crystal & symmetry & case & theory & remark & volume [Å³ per atom] & expt. \\
\hline
BiY$_{2}$O$_{2}$ & I4/mmm, tetragonal & uniaxially strained by +3.6% along [100] & r2SCAN & - & 20.4 & - \\
Cd2LuSbO6 & C2/m & - & r2SCAN & - & 12.8 & - \\
Pd$_{2}$Nb & Immm, orthorhombic & under 12 GPa pressure & r2SCAN & - & 14.8 & - \\
ZrHfSi$_{4}$C$_{6}$ & Cm, monoclinic & (001)-plane biaxial strain: +1% & PBEsol & - & 12.1 & - \\
Co$_{3}$Ta & P6$_{3}$/mmc, hexagonal & - & PET-OMat-S (machine-learned potential) & - & 12.0 & Co3Ta (Pm-3m): volume = 12.36 Å³/atom (diffraction) \\
GeC & P3m1 & at 4 GPa & HSE06 & - & 11.6 & - \\
SnInPd$_{3}$Ni & P3m1, trigonal & - & OFR2 & - & 15.8 & - \\
tetragonal lanthanum vanadate & - & (001)-plane biaxial strain: +1.5% & PBEsol & - & 15.3 & unstrained LaVO4 (P21/c): volume = 13.90 Å³/atom (293 K, diffraction) \\
InTlHf$_{2}$Sc$_{4}$ & P4/mmm, tetragonal & (001)-plane biaxial strain: +0.75% & PBEsol & - & 22.2 & - \\
CdHg$_{4}$Se$_{2}$Te$_{3}$ & R3m, rhombohedral & - & MACE-MPA-0 (machine-learned potential) & - & 34.5 & - \\
VMo$_{2}$Se$_{6}$ & C2/m, monoclinic & - & r2SCAN+rVV10 & - & 21.2 & - \\
PtPd2Cu9 & P4/mmm & - & PBEsol & - & 12.3 & - \\
Ni$_{2}$NpSi$_{2}$ & I4/mmm, tetragonal & (110)-plane biaxial strain: +1.5% & SevenNet-0 (machine-learned potential) & - & 14.8 & - \\
Sn$_{8}$AuCu & C222, orthorhombic & (010)-plane biaxial strain: +1.6% & r2SCAN & - & 24.9 & - \\
PbAu$_{5}$Ge & P4/mmm, tetragonal & - & HSE06 & - & 20.0 & - \\
V5RhAl2 & P-4m2 & - & PBEsol & - & 13.3 & - \\
ordered Sn$_{0.6}$Ge$_{0.1}$Si$_{0.3}$ & R3m, rhombohedral & - & GFN1-xTB (tight binding) & - & 29.1 & - \\
ScLiTe$_{2}$ & P$\bar{3}$m1, trigonal & - & PET-MAD-S 1.6 (machine-learned potential) & - & 25.9 & - \\
Nb2O5 & Pmma & -2% biaxial strain in the (001) plane & r2SCAN & - & 12.1 & unstrained Nb2O5 (C2/c): volume = 11.91 Å³/atom (diffraction) \\
SiC & P3m1 & - & LDA & - & 10.2 & SiC (R3m): volume = 10.35 Å³/atom (diffraction) \\
C$_{10}$H$_{8}$Br$_{2}$Cl$_{2}$N$_{2}$Pt & P$\bar{1}$, triclinic & under 2 GPa pressure & rVV10 & - & 11.7 & C10H8Br2Cl2N2Pt (P-1) at ambient pressure: volume = 13.07 Å³/atom (150 K, diffraction) \\
silver cyanide & R3m, rhombohedral & (11$\bar{2}$0)-plane biaxial strain: -0.5% & r2SCAN+D3(BJ) & doubtful: it relaxed to a cell whose proportions differ from the given one's by over 8% & 16.8 & - \\
AlCu$_{4}$Ag$_{2}$ & Imm2, orthorhombic & - & r2SCAN & - & 13.6 & - \\
In$_{8}$IrCu$_{3}$ & Pm$\bar{3}$m, cubic & - & HSE06 & - & 21.3 & - \\